According to PET-OMAD-S+D3(BJ) (machine-learned potential), the (11-20) surface of Li4ZnN2 (space group R-3m) (9.0 Å film) has a surface energy σ of 1.37 J/m^2.
According to HSE06, the (101) surface of La3Ti2N6 (space group I4/mmm) (7.7 Å film) has a density of states within about 0.2 eV of the Fermi energy of 0.109 states/eV per atom.
According to HSE06, a neutral Ag vacancy (site 3 of 3) in Ag$_5$Al (space group P4/mmm) (24-atom supercell, Ag-rich conditions) (remark: doubtful: it includes the strain energy of another functional's geometry) has an E$_{form}$ of 0.82 eV.
At the vdW-DF-cx level, a sheet of W$_2$Mo$_3$S$_{10}$ (space group Cm) (2-layer) shows a calculated minimum direct energy gap of 1.639 eV. Experiment gives Mo0.6W0.4S2 (alloy, P63/mmc) an optical gap of 1.83 eV (film, 5.2 nm, A exciton peak in optical transmission).
At the r2SCAN+D3(BJ) level, a sheet of LiTlCl4 (space group C2/m) (1 layer) shows an electron affinity (EA) of 5.64 eV.
According to MACE-MPA-0 (machine-learned potential), Zn substituting for Ag in La4Au3Ag (space group Pm) (1 in 4) has an energy of substitution of 0.02 eV.
According to v2-sregTM, the AuGaSe$_2$ (010) surface (space group Pna2$_1$) (4.3 Å slab) has an ionisation energy of 5.92 eV.
At the HLE17 level, a sheet of NbW$_2$MoS$_8$ (space group Pm) (1 layer thick) shows a density of states within about 0.2 eV of the Fermi energy of 0.325 states/eV per atom.
At the r2SCAN0 level, ThCoSb (space group F-43m) shows a calculated largest energy gap near the Fermi level of 1.896 eV and a calculated E$_{gap}$ (HOMO-LUMO) of 1.896 eV.
According to PBEsol, Pt incorporated on the vanadium sublattice in paramontroseite VO$_2$ (sublattice concentration 1/8) has a density of states within about 0.4 eV of the Fermi energy of 0.503 states/eV per atom, an electron spin polarization in an energy window around E$_F$ of 77.76 %, a net spin magnetic moment per cell of 6.999 μ_B and a largest atomic spin magnetic moment of 0.932 μ_B.
According to rVV10, Hf$_2$Pt$_3$S$_7$Se$_3$ (space group Cm) has a hole conductivity effective mass (directional harmonic mean) of 0.327 mₑ, a G$_{VRH}$ of 17.54 GPa, a Hill-averaged Young's modulus of 45.76 GPa and a Poisson's ratio (Voigt–Reuss–Hill average) of 0.304.
According to r2SCAN+SOC, the ScRu$_2$P$_2$ (100) surface (space group I4/mmm) (6.0 Å slab) has a work function φ of 4.50 eV.
According to PBEsol, HfTiO$_4$ (space group I4$_1$md) has a G$_{VRH}$ of 102.8 GPa, a Hill-averaged Young's modulus of 266.7 GPa, a ΔE$_{mix}$ vs. P42/mnm TiO$_2$ and P42/mnm HfO$_2$ of 21.10 meV atom⁻¹, a Poisson's ratio (Voigt–Reuss–Hill average) of 0.298, a longitudinal sound velocity v$_l$ (polycrystalline) of 7.114 km/s and a S-wave velocity of the polycrystalline material of 3.818 km/s.
At the HSE06 level, a neutral N vacancy in AcZn$_2$PN$_4$ (space group I$\bar{4}$2m) (32-atom cell, chemical potentials of the pure elements) (remark: doubtful: it includes the strain energy of another functional's geometry) shows an E$_{form}$ of 3.72 eV.
According to r2SCAN, the Sc$_4$IrNi$_2$ (0001) surface (space group R$\bar{3}$m) (7.2 Å slab) has a density of states within about 0.2 eV of the Fermi energy of 0.610 states/eV per atom.
According to rVV10, Rh incorporated on the Sn sublattice in 2H-SnS$_2$ (sublattice concentration 1/9) has a calculated largest energy gap near the Fermi level of 0.846 eV and a calculated E$_{gap}$ (HOMO-LUMO) of 0.000 eV. In the lab, SnS2 (P-3m1) shows a band gap of 2.22 eV (single crystal, n-type, grown by chlorine vapor transport).
At the HSEsol level, a sheet of BiSb$_3$S$_2$Te$_4$ (space group Pm) (1 layer thick) (remark: doubtful) shows an electron affinity (EA) of 4.27 eV.
At the HSE06 level, the SrAg$_2$Te$_2$ (11$\bar{2}$0) surface (space group P$\bar{3}$m1) (13.9 Å slab) shows an ionisation energy of 4.82 eV.
At the r2SCAN+rVV10 level, IrCo$_3$Te$_8$ (space group C2/m) shows an atomic volume of 23.0 Å^3/atom.
According to HSEsol, Ca incorporated on the Ba sublattice (next to 3 Ba, 12 Mg and 1 Sr) in Ba$_3$SrMg$_8$ (space group P3m1) (sublattice concentration 1/9) has a density of states within about 0.4 eV of the Fermi energy of 0.657 states/eV per atom.
According to HSE06, Ni incorporated on the In sublattice in blue gold (AuIn$_2$) (sublattice concentration 1/16) has a density of states within about 0.4 eV of the Fermi energy of 0.344 states/eV per atom.
According to PBEsol, In$_2$Al$_2$AsSb$_3$ (space group P1) has a bulk modulus K of 51 GPa.
According to r2SCAN, Cs$_2$MgZnAg$_2$S$_4$ (space group C222) has an atomic volume of 27.0 Å^3/atom.
According to HSE06, Ge incorporated on the C sublattice (site 3 of 8) in 24R-SiC (3.12% Ge doping) has a calculated largest energy gap near the Fermi level of 0.863 eV and a calculated E$_{gap}$ (HOMO-LUMO) of 0.863 eV. In the lab, undoped SiC (24-layer polytype, R3m) shows a band gap of 2.73 eV (optical).